Calculated properties

r2SCAN predicts that Ni3Sn4 [C2/m] has a volume of 17.7 Å³/atom. As measured, it has a volume of 17.86 Å³/atom (diffraction). PET-MAD-S 1.6+D3(BJ) (machine-learned potential) predicts that MgAu<sub>2</sub>F<sub>12</sub> [P-4m2] has a volume of 15.0 Å³/atom. r2SCAN gives Ti<sub>4</sub>CrS<sub>4</sub> [I4/m] a volume of 15.7 Å³/atom. PBEsol predicts that BaSiBr<sub>6</sub> [Fm-3m] has a volume of 42.0 Å³/atom. r2SCAN predicts that Ca2AuO2Cl [R-3m] has a volume of 18.9 Å³/atom. PBEsol predicts that CoPtV<sub>2</sub>Si<sub>4</sub> [Pm] has a volume of 13.0 Å³/atom. SevenNet-0+D3(BJ) (machine-learned potential) gives C<sub>6</sub>H<sub>4</sub>F<sub>4</sub>I<sub>2</sub>N<sub>2</sub> [P-1] a volume of 13.9 Å³/atom. Experiment gives C6H4F4I2N2 (P-1) a volume of 15.10 Å³/atom (180 K, diffraction). PBEsol predicts that HfPdNiGa [F-43m] has a volume of 14.8 Å³/atom. PBEsol gives TiMnSb [P4/nmm] a volume of 16.7 Å³/atom. HSE06 gives Cu2In5GaP4S4 [I-42m] a volume of 22.9 Å³/atom. rev-vdW-DF2 predicts that SnSiTe3 [P-31m] has a volume of 31.2 Å³/atom. r2SCAN predicts that Ru<sub>2</sub>NiCuAl<sub>2</sub> [P4mm] has a volume of 12.6 Å³/atom. r2SCAN predicts that Pb<sub>3</sub>Hg<sub>4</sub>STe<sub>6</sub> [R3m] has a volume of 38.9 Å³/atom. HSE06 predicts that lead hafnium oxide (PbHfO<sub>3</sub>) [R-3] (remark: doubtful: it relaxed to a cell whose proportions differ from the given one's by over 8%) has a volume of 18.8 Å³/atom. Measurements on PbHfO3 (Pbam) find a volume of 13.97 Å³/atom (diffraction). MACE-MPA-0 (machine-learned potential) predicts that Al<sub>3</sub>SiCP<sub>2</sub>N [Pm] has a volume of 14.7 Å³/atom. MACE-MPA-0 (machine-learned potential) gives Pt<sub>2</sub>P [P4/mmm] a volume of 16.0 Å³/atom. MACE-MPA-0 (machine-learned potential) predicts that Rb<sub>2</sub>In<sub>2</sub>PbSn [P4mm] has a volume of 38.2 Å³/atom. N12 gives Rb<sub>3</sub>CrSe<sub>4</sub> [I-43m] a volume of 34.6 Å³/atom. PET-MAD-S 1.6 (machine-learned potential) gives HfTi<sub>3</sub>Si<sub>4</sub> [Pmmm] (-3% uniaxial strain along [100]) a volume of 15.1 Å³/atom. HSE06 predicts that SrPb5Te6 [C2/m] has a volume of 35.2 Å³/atom. PBEsol predicts that 2H-YCuO<sub>2</sub> [P6<sub>3</sub>/mmc] has a volume of 15.1 Å³/atom. EAM (force field) predicts that Ta<sub>7</sub>Ni [Im-3m] has a volume of 17.2 Å³/atom. r2SCAN predicts that α-TiAu (+1.5% biaxial strain in the (110) plane) has a volume of 17.2 Å³/atom. When unstrained TiAu (Pm-3m) is measured, the volume is 17.23 Å³/atom (diffraction). PET-MAD-S 1.6 (machine-learned potential) gives C<sub>14</sub>H<sub>18</sub>Br<sub>2</sub>At<sub>2</sub>N<sub>2</sub> [P-1] a volume of 13.8 Å³/atom. SevenNet-0 (machine-learned potential) predicts that HCdOF [Pmn2<sub>1</sub>] has a volume of 12.1 Å³/atom. PET-OMat-S (machine-learned potential) predicts that Ta<sub>2</sub>Se<sub>3</sub> [P2<sub>1</sub>/m] (-3% biaxial strain in the (001) plane) has a volume of 19.8 Å³/atom. MACE-MPA-0 (machine-learned potential) gives CdZn<sub>7</sub>S<sub>6</sub>Se<sub>2</sub> [P3m1] a volume of 21.8 Å³/atom. r2SCAN predicts that GeSiO<sub>4</sub> [Cmmm] has a volume of 8.5 Å³/atom. rev-vdW-DF2 predicts that Au2Bi2O2SSe [P4mm] has a volume of 18.4 Å³/atom. WC predicts that RbLiGeF6 [P312] has a volume of 15.8 Å³/atom. rVV10 gives C12H16Cl2AgN4O8 [P-1, triclinic] a volume of 9.9 Å³/atom. WC gives CsBiS2 [R3m] a volume of 29.7 Å³/atom.